Compound	Symmetry	System	Method	Remark	Result	experiment
ZrNi2	Fd-3m	-	SevenNet-0 (machine-learned potential)	-	volume 14.1 Å³/atom	volume = 13.78 Å³/atom (diffraction)
CuAgCoBr4	I-4, no. 82	-	r2SCAN+rVV10	-	largest spin moment on one atom 2.493 μB	-
InAl3P2As2	R3m, no. 160	pressure: 4 GPa	DD-PBE0	-	theoretical smallest direct gap 2.620 eV	-
GaB2As3	I-4m2, no. 119	-	GLLB-SC	-	theoretical band gap 0.93 eV	-
In3Al4Sb7	R3m, no. 160	-	BLYP	-	hole mass (harmonic mean over directions) 0.080 m_e	-
LiCa2AgCl6	R3, no. 146	-	r2SCAN meta-GGA	-	lowest optical phonon at the zone centre (negative if imaginary) 51.70 cm⁻¹; mean electronic relative permittivity 2.926; long-wavelength refractive index (mean over directions) 1.711; birefringence (extraordinary less ordinary index) -0.007	-
FeGa2S4	P-42m	on the lattice of FeGa2Se4	MACE-MPA-0 (machine-learned potential)	-	lowest optical phonon at the zone centre (negative if imaginary) 96.72 cm⁻¹	-
BeCdSeTe	Pmm2, no. 25	+0.5% equibiaxial strain in (100)	HISS	-	theoretical band gap 2.12 eV	-
AgSn2Te3	Immm, no. 71	[010] axis strained uniaxially by +1%	r2SCAN meta-GGA	-	density of states within about 0.2 eV of the Fermi level 0.371 states/eV per atom; energy relative to the unstrained cell 0.905 meV/atom; uniaxial stress, positive in tension 0.888 GPa	-
CsRbNaAlH6	F-43m, no. 216	-	r2SCAN meta-GGA	without LO-TO splitting	highest zone-center phonon 1467 cm-1	-
InSb3STe5	Pm, no. 6	-	r2SCAN+D3(BJ)-ATM+SOC	-	theoretical band gap 0.15 eV	-
AuScO2	R-3m	-	r2SCAN meta-GGA	-	shear modulus (Hill average) 44.34 GPa; Young's modulus (Hill average) 121.1 GPa; highest zone-centre vibration of the computed cell 667.3 cm⁻¹; Poisson's ratio (Hill average) 0.365; longitudinal speed of sound in a polycrystal 5.037 km/s; transverse speed of sound in a polycrystal 2.320 km/s	-
MgHg4STe4	I-4m2	+0.75% biaxial strain in the (001) plane	DFT (PBEsol)	-	energy relative to the unstrained cell 0.434 meV/atom; mean in-plane stress, positive in tension 0.284 GPa	-
SrCa3Se8	P2, no. 3	-	DFT (PBEsol)	-	bulk modulus 45 GPa	-
TaSc2Ru3	P4/mmm, no. 123	in the TaTi2Ru3 lattice	DFT (PBEsol)	-	density of states within about 0.2 eV of the Fermi level 0.288 states/eV per atom	-
Cd4Zn3S5Te2	R3m	at 4.5 GPa	Stillinger-Weber (force field)	without LO-TO splitting	highest zone-center phonon 475 cm-1	-
Zr6Cr3Ir2Au	Cmmm, no. 65	-	DFT (PBEsol)	-	volume 17.1 Å³/atom	-
RuIn3	P42/mnm	+1% biaxial strain in the (110) plane	HSE06 hybrid DFT	-	theoretical smallest direct gap 1.018 eV; energy relative to the unstrained cell 2.519 meV/atom; mean in-plane stress, positive in tension 1.790 GPa	-
MgZn4S2Se3	R3m, no. 160	-	MACE-MPA-0 (machine-learned potential)	-	elastic constant C44 21.06 GPa; Poisson's ratio (Hill average) 0.313; longitudinal speed of sound in a polycrystal 4.662 km/s; transverse speed of sound in a polycrystal 2.433 km/s; elastic Debye temperature 285.2 K	-
MgZn2SeTe2	P3m1, no. 156	-	PET-OMAD-S (machine-learned potential)	-	formation energy -0.59 eV/atom	-
HfSnPt2Se8	P2/m	+1.2% uniaxial strain along [100]	MACE-MPA-0+D3(BJ) (machine-learned potential)	-	volume 23.0 Å³/atom	-
AlClBrI	P21/m, no. 11	-	HSE06+D3	-	mean distance from the Al site to its 3 nearest neighbours 2.249 Å	-
Ga3In2S2	R-3m	-	DFT (PBEsol)	-	volume 20.0 Å³/atom	-
Ca2HfZrSbP3	Pm, no. 6	-0.5% equibiaxial strain in (001)	r2SCAN meta-GGA	-	lattice constant a 6.796 Å; lattice constant b 3.897 Å; lattice constant c 7.207 Å; density 5.173 g/cm³; mean distance to the nearest neighbour 2.728 Å; shortest distance from Hf to its first shell of neighbours 2.611 Å	-